First-principles data

At the optB88-vdW level, ordered Sn0.5Si0.5O2 in P-6m2 (same cell size and shape as GeSiO4) shows a calculated band gap of 4.04 eV. At the optB88-vdW level, rock salt HfN shows a bulk modulus of 277 GPa. As measured, it has a bulk modulus of 260 GPa. At the PET-OMat-S (machine-learned potential) level, SiC in P3m1 ((0001) in-plane biaxial strain of +1.5%, no out-of-plane cell relaxation) shows an energy relative to the unstrained cell of 8.231 meV/atom and a mean in-plane stress, positive in tension of 8.085 GPa. At the PBEsol level, Na6SbBi in P-6m2 (on the lattice of Na6AsBi) shows an elastic constant C33 of 58.31 GPa, an elastic constant C44 of 9.16 GPa, a Poisson's ratio (Hill average) of 0.266, a longitudinal speed of sound in a polycrystal of 3.589 km/s, a transverse speed of sound in a polycrystal of 2.026 km/s and an elastic Debye temperature of 222.1 K. According to HSE06@PBE, GeSi2O6 in C222 (+1.5% (001) biaxial strain) has a calculated smallest direct gap of 6.609 eV. According to revPBE+SOC, CrNbS4 in P-6m2 (remark: doubtful) has a density of states within about 0.2 eV of the Fermi level of 0.477 states/eV per atom. At the PET-MAD-S 1.6 (machine-learned potential) level, ordered AlP0.6As0.4 in I-4m2 shows a volume of 21.5 Å³/atom. At the HSE06@PBE level, K4Li2AsP in Amm2 (+1.5% biaxial strain in the (001) plane) shows a calculated band gap of 1.32 eV.